## C2H9N11O8 (space group C2/c), at 2 gigapascals
DD-r2SCANH results
calculated smallest direct gap: 6.183 eV

## beta-PbO, +1.6% [001] uniaxial strain
MGGAC results
calculated smallest direct gap: 3.004 eV
observed: unstrained PbO (P4/nmm): smallest direct gap = 2.84 eV (300 K, optical absorption)

## Ag2HgSiSTe3 (space group Cm)
B3PW91 results
calculated smallest direct gap: 1.452 eV

## SbAlO3 (space group Cm)
DSH results
calculated smallest direct gap: 4.577 eV
median of the optical transition energies: 8.950 eV

## POI3 (space group Pmn2_1)
optPBE-vdW results
remark: doubtful: the differences between the cells may be largely numerical noise or rounding
calculated smallest direct gap: 2.202 eV

## GaAl4As5 (space group I-4m2)
DFT-HSE06 results
calculated smallest direct gap: 2.156 eV
isotropic shear modulus μ (Hill approximation): 45.48 GPa
Hill Young's modulus EH: 113.6 GPa
Poisson's ratio (Hill): 0.249
empirically estimated Vickers hardness: 6.867 GPa
speed of sound (longitudinal, polycrystalline): 5.825 km/s

## Al3GaO4 (space group C2), +2% biaxial strain in the (001) plane
HSE12 results
calculated smallest direct gap: 4.061 eV
median of the optical transition energies: 8.444 eV

## Pb4H6Cl10Si4 (space group P-1), -2.4% uniaxial strain along [100]
DFT (LDA) results
calculated smallest direct gap: 2.398 eV

## Li10Zn4O9 (space group P4_2/nmc)
DFT-HSE06 results
calculated smallest direct gap: 4.147 eV
harmonic average of the effective mass of holes over crystal directions: 2.151 m_e

## In3Al4P4As3 (space group R3m)
DFT-HSE06 results
calculated smallest direct gap: 1.512 eV

## In3Ga2P4As (space group I-4m2)
DFT-PBEsol results
calculated smallest direct gap: 0.558 eV

## Li2CaPH (space group Cmcm)
evGW0@r2SCAN results
calculated smallest direct gap: 3.091 eV

## Pb2HfO4 (space group I4/mmm), at 12 gigapascals
GW (G0W0 from PBEsol) results
calculated smallest direct gap: 2.437 eV

## In8AlGaP6Sb4 (space group C2), applied [100]–[010] shear of +3%
DFT-r2SCAN results
calculated smallest direct gap: 0.306 eV

## In4AlP4Sb (space group Imm2)
DFT-PBEsol results
calculated smallest direct gap: 0.277 eV

## Pb6CdS7 (space group I4/mmm)
DFT-HSE06 results
calculated smallest direct gap: 1.243 eV

## InGa6As7 (space group R3), on the lattice of InGa6P7
HISS results
calculated smallest direct gap: 2.470 eV
harmonic average of the effective mass of holes over crystal directions: 0.177 m_e

## C2H6Zn (space group P2_1/c), at 6 gigapascals
evGW@r2SCAN results
calculated smallest direct gap: 7.075 eV

## HfIn2F8 (space group C2/m)
DFT-HSE06 results
calculated smallest direct gap: 4.648 eV
harmonic average of the effective mass of holes over crystal directions: 1.484 m_e

## Hg3Bi2S2Cl8 (space group C2/m), biaxial ε∥ = -0.8%, (100) plane
HSE06@PBE results
calculated smallest direct gap: 4.149 eV
observed: unstrained Hg3Bi2S2Cl8 (C2/m): band gap = 3.26 eV (optical measurement)

## B1 ZnO, -1% [111] uniaxial strain
HSEsol results
calculated smallest direct gap: 3.827 eV
observed: unstrained ZnO (P63mc): band gap = 3.37 eV (300 K)

## CsAlTe2 (space group C2/c)
SCAN results
calculated smallest direct gap: 2.726 eV

## Ca2HgO2Cl2 (space group C2/m)
MS2 results
calculated smallest direct gap: 4.093 eV

## Sc2In2GaN5 (space group R-3m)
r2SCAN+rVV10 results
calculated smallest direct gap: 2.229 eV

## K2CaH4 (space group I4/mmm)
HSE06@PBE results
calculated smallest direct gap: 4.731 eV

## La2YIn3S6 (space group C2/m), under biaxial strain of +2.25% in the (010) plane, other dimensions fixed
DFT-HSE06 results
calculated smallest direct gap: 2.361 eV
harmonic average of the effective mass of holes over crystal directions: 0.359 m_e
strain energy per atom: 7.881 meV atom⁻¹
half-trace of the in-plane stress tensor (compression negative): 2.027 GPa

## CsBiS2 (space group R3m), keeping the CsBiSe2 lattice
GW (G0W0 from r2SCAN) results
calculated smallest direct gap: 2.427 eV
observed: unstrained CsBiS2 (β, CsSbS2 type, P21/c): band gap = 1.43 eV

## Ba2ZnS3 (space group Pnma), biaxial ε∥ = +1.6%, (001) plane
DFT-r2SCAN results
calculated smallest direct gap: 2.327 eV
observed: unstrained Ba2ZnS3 (Pnma): band gap = 3.18 eV (powder, optical absorption spectrum)

## Cs2K2HgSb2 (space group R-3m)
DFT-PBEsol results
calculated smallest direct gap: 0.937 eV

## Fe3AlInSi3 (space group P-1), biaxial ε∥ = -1%, (001) plane
DFT-HSE06 results
calculated smallest direct gap: 1.001 eV
strain energy per atom: 3.204 meV atom⁻¹
half-trace of the in-plane stress tensor (compression negative): -3.978 GPa

## Pb3Cd2S5 (space group I4/mmm), -1.5% biaxial strain in the (100) plane
HISS+SOC results
calculated smallest direct gap: 0.807 eV
harmonic average of the effective mass of holes over crystal directions: 0.212 m_e

## HfSn3O8 (space group Cmmm), -2.25% biaxial strain in the (100) plane
PBE0@PBE results
calculated smallest direct gap: 4.774 eV